DFT results

| formula | symmetry | functional | volume [A^3/atom] | experiment |
|---|---|---|---|---|
| cubic Ti2H3 | Pn-3m, cubic | DFT (PBE) | 8.4 | - |
| Fe2OCl4 | Pmmn | r2SCAN meta-GGA | 24.9 | - |
| orthorhombic Cr2CoIr2B4 | Cmmm, orthorhombic | r2SCAN meta-GGA | 9.8 | - |
| monoclinic gallium(III) sulfide | - | r2SCAN+rVV10 | 21.5 | volume = 21.34 Å³/atom (294 K, diffraction) |
| trigonal LiMn3Te4 | P-3m1, trigonal | r2SCAN meta-GGA | 24.4 | - |
| hexagonal Ba2SrI6 | P-62m, hexagonal | vdW-DF-cx | 38.7 | - |
| hexagonal CaHgSi | P63/mmc, hexagonal | r2SCAN+rVV10 | 23.0 | - |
| orthorhombic Ag2BaTe2 | Pnma, orthorhombic | DFT (PBE) | 30.7 | - |
| orthorhombic TaIrSb | Pnma, orthorhombic | DFT (PBE) | 17.8 | - |
| Li4Au3 | I-43d | DFT (PBE) | 16.7 | - |
| RbBiF6 | Fm-3m | r2SCAN meta-GGA | 27.5 | RbBiF6 (R-3): volume = 16.93 Å³/atom (diffraction) |
| orthorhombic perovskite scandium aluminate | - | HSE06 hybrid DFT | 9.2 | volume = 9.30 Å³/atom (283 K, diffraction) |